When a (001)-oriented Nb5GaSn2 surface (C2/c, No. 15) (t_film = 11.5 Å) is calculated with HSE06, the theoretical bandgap is 0.00 eV. In experiments on bulk Nb5GaSn2 (I4/mcm), the band gap is 0 eV (a metal, no gap).
When Rh4CoNi5 (C2/m, No. 12) is calculated with HSEsol, the theoretical bandgap is 0.00 eV.
When CaLaIr4AsP3 (Imm2) is calculated with PBEsol, the theoretical bandgap is 0.00 eV.
When a (100)-oriented V4Mo5 surface (I4/mmm, No. 139) (t_film = 9.1 Å) is calculated with r²SCAN+SOC, the theoretical bandgap is 0.00 eV.